First-principles data

At the GW (G0W0@PBE) level, rutile ZnF$_2$ in P4$_2$/mnm, #136 (-1.5% uniaxial strain along [001]) shows a calculated direct gap E$_g$,dir of 7.039 eV. Measurements on unstrained ZnF2 (P42/mnm) find a band gap of 7.0 eV.
At the DFT-PBEsol level, HfTi$_2$CrN$_4$ in Pmmm, #47 shows a density of states N(E) averaged over approximately E$_F$ ± 0.2 eV of 0.386 states/eV per atom, a spin polarization near the Fermi level of -5.43 % and a maximum site-projected spin moment of 1.782 μ_B.
According to SevenNet-l3i5 (machine-learned potential), SnPbSeTe in R3m, #160 has a V/N of 31 Å3/atom.
According to rev-vdW-DF2, CuGaO2 in Cmc21 (+1% biaxial strain in the (001) plane) has a V/N of 12 Å3/atom. In the lab, unstrained CuGaO2 (R-3m) shows a volume of 11.32 Å³/atom (diffraction).
According to DFT-PBEsol, ferroelectric NaNO$_2$ (+1.6% uniaxial strain along [010]) has a first-shell N bond distance (max.) of 1.263 Å and an average transverse strain of -0.541 %.
At the r2SCAN+rVV10 level, Hf$_2$CS$_2$ in I4/mmm, #139 shows a unit-cell parameter a of 4.333 Å, a c-axis lattice parameter of 10.86 Å, a density ρ of 7.056 g/cm^3 and a mean distance to the closest neighbouring atom of 2.371 Å.
At the DFT-PBEsol level, ZnMn in Pm-3m, #221 shows a net spin moment of 1.4 μ_B/atom.
At the DFT-PBE level, willemite-II Si$_3$N$_4$ (+3% uniaxial strain along [001], other dimensions held) shows a mean distance to the closest neighbouring atom of 1.770 Å, a shortest center-to-vertex distance in the Si coordination polyhedron of 1.769 Å and a first-shell Si bond distance (max.) of 1.775 Å.
At the DFT-r2SCAN level, HgZnSe2 in P3m1 (-0.8% biaxial strain in the (0001) plane) shows a unit-cell parameter a of 4.137 Å, a c-axis lattice parameter of 34.84 Å, a density ρ of 6.816 g/cm^3, a mean distance to the closest neighbouring atom of 2.525 Å, a shortest center-to-vertex distance in the Hg coordination polyhedron of 2.621 Å and a first-shell Hg bond distance (max.) of 2.647 Å.
According to PW91, Hf2GeSiO8 in I-4 has a calculated energy gap of 4.4 eV.
At the DFT-PBEsol level, a 2D slab of C shows an E$_{vac}$ − E$_F$ of 4.3 eV.
According to DFT-PBE, TeMoO6 in Cmcm (remark: doubtful) has a formation energy per atom of -1.3 eV per atom.